DFT results

AlPS₂Te₂ in C2, +1.5% biaxial strain in the (001) plane by PBE+D3 -> V/N 30.7 Å3/atom
tetragonal PbTiO₃, +1.5% biaxial strain in the (001) plane by DFT (PBEsol) -> calculated E_g^dir 1.882 eV
ordered Sn₀.₅Ge₀.₅Se in Pmc2₁, +1.5% biaxial strain in the (001) plane by DFT-LDA -> directionally averaged hole effective mass (harmonic mean) 0.416 m0
TaInS₂ in P6₃/mmc by DFT (PBE) -> E_form -0.87 eV/atom
Ta₃AlC₂ MAX phase by PET-OMat-S (machine-learned potential) -> V/N 13.4 Å3/atom; vs measured: volume 13.32 Å³/atom (293 K, diffraction)
AgSbSeTe in P3m1 by DFT (PBE) (remark: without LO-TO splitting) -> ω_max(Γ) 147 cm-1
CaMgAsBr in Pmm2 by DFT (PBE) -> crystallographic density D_x 2.717 g/cm^3, average nearest-neighbour interatomic distance 2.706 Å, a 4.589 Å, lattice constant b 4.759 Å, lattice parameter c 6.135 Å, mean Br-site bond distance (CN = 4) 2.931 Å
KSr2AsI2 in P-6m2 by DFT (PBEsol) -> E_form -1.46 eV/atom
AlCu in R-3m by vdW-DF-cx -> DOS near E_F (about ±0.2 eV) 0.343 states/eV per atom, mean Fermi velocity ⟨v_F⟩ 8.986 10⁵ m/s
ordered Sn₀.₅Ge₀.₂₅Si₀.₂₅ in Pmm2, +1.5% biaxial strain in the (001) plane by PBEsol+SOC -> calculated energy gap 0.00 eV
W2CrO9 in P-3m1 by DFT (PBE) (remark: doubtful: it includes the strain energy of another functional's geometry) -> E_form -1.88 eV/atom
TiOHCl in Pmm2, -1.6% biaxial strain in the (001) plane by MACE-MPA-0 (machine-learned potential) -> E(ε) − E(0) 2.652 meV per atom, mean in-plane stress (negative in compression) -2.171 GPa
B₂NSb in P6̄m2 by DFT-LDA -> V/N 17.3 Å3/atom
ZrW₄C₅ in P6̄m2, on the lattice of NbW4C5 by DFT-LDA -> DOS near E_F (about ±0.2 eV) 0.339 states/eV per atom
GeBi4Te7 in P-3m1 by r2SCAN meta-GGA -> electron band mass 0.13 m0; vs measured: electron mass 0.27 m_e (conductivity mass, strongly degenerate n-type, reflectivity)
PdInSn₂ in P3̄m1 by TPSS -> calculated energy gap 0.00 eV